First-principles data

Zr4CuGe (space group I422, tetragonal) by r²SCAN => cell volume per atom 19.6 Å^3/atom
Ba4InTaO8 (space group Cmmm, orthorhombic) by HSE => cell volume per atom 16.5 Å^3/atom
Sc2BiSe (space group P63/mmc, hexagonal) by r2SCAN+rVV10 => cell volume per atom 23.3 Å^3/atom
MgTi2N3 (space group P-3m1, trigonal) by r²SCAN => cell volume per atom 9.7 Å^3/atom
AgZn2InTe4 (space group I-4, tetragonal) by r²SCAN => cell volume per atom 31.1 Å^3/atom
MgMnFe (space group Amm2, orthorhombic) by r²SCAN => cell volume per atom 15.4 Å^3/atom
MgMnSi (space group P4/nmm, tetragonal) by r²SCAN => cell volume per atom 16.7 Å^3/atom
La5Sn4 (space group Cmce, orthorhombic) by r²SCAN => cell volume per atom 33.9 Å^3/atom [measured: La5Sn4 (Pnma): volume 32.83 Å³/atom (diffraction)]
Bi4MgTe7 (space group P-3m1) by HSE06+D3 => cell volume per atom 31.1 Å^3/atom
Ta5Ga2As (space group Fmmm, orthorhombic) by r2SCAN+rVV10 => cell volume per atom 16.3 Å^3/atom
Heusler ScCu2In by r²SCAN => cell volume per atom 16.1 Å^3/atom [measured: volume 16.09 Å³/atom (diffraction)]
YCrO4F (space group P21/c, monoclinic) by r2SCAN+U => cell volume per atom 13.1 Å^3/atom
Sr2SnSe2S2 (space group Ama2) by r2SCAN+rVV10 => cell volume per atom 28.1 Å^3/atom
CaAu3Ge (space group P4/nmm) by r2SCAN+rVV10 => cell volume per atom 20.5 Å^3/atom
zircon-type HoCrO4 by r2SCAN+U => cell volume per atom 12.9 Å^3/atom [measured: volume 13.21 Å³/atom (diffraction)]
La3AlTe6 (space group Cmc21, orthorhombic) by r²SCAN => cell volume per atom 36.5 Å^3/atom
HgSb4Te7 (space group P-3m1, trigonal) by HSE06+D3 => cell volume per atom 29.6 Å^3/atom
Ta2NbSe2S4 (space group Cm, monoclinic) by r2SCAN+rVV10 => cell volume per atom 20.7 Å^3/atom
ScCrTeO6 (space group P321) by r²SCAN => cell volume per atom 11.1 Å^3/atom
Sc4S (space group R-3m, rhombohedral) by r²SCAN => cell volume per atom 22.8 Å^3/atom
Ti3Sn2O10 (space group Cmm2) by r2SCANh => cell volume per atom 11.0 Å^3/atom
Ca3LaGe2 (space group Pmc21) by GGA-PBEsol => cell volume per atom 27.5 Å^3/atom
ordered MgTe0.75Se0.25 (space group Pmn21, orthorhombic) by r²SCAN => cell volume per atom 31.8 Å^3/atom
GeSeS (space group P21/c, monoclinic) by r2SCANh => cell volume per atom 27.4 Å^3/atom
gamma-Ca2GeO4 by r²SCAN => cell volume per atom 14.4 Å^3/atom [measured: volume 14.46 Å³/atom (295 K, diffraction)]
TlIn5S7 (space group P21/m, monoclinic) by r2SCAN+rVV10 => cell volume per atom 23.1 Å^3/atom [measured: volume 23.05 Å³/atom (diffraction)]
alpha-MnMoO4 (space group C2/m) by r²SCAN => cell volume per atom 14.1 Å^3/atom [measured: volume 14.23 Å³/atom (diffraction)]
TmZr2Pb (space group Cmcm) by r²SCAN => cell volume per atom 25.6 Å^3/atom
BaSrPtZn (space group Amm2, orthorhombic) by r²SCAN => cell volume per atom 30.6 Å^3/atom
Zn4O3Te (space group I-42m, tetragonal) by r²SCAN => cell volume per atom 14.9 Å^3/atom
K4CdP2 (space group R-3m, rhombohedral) by HSE => cell volume per atom 36.5 Å^3/atom
LiBa2CuN2 (space group P42/mnm, tetragonal) by r2SCAN+rVV10 => cell volume per atom 19.7 Å^3/atom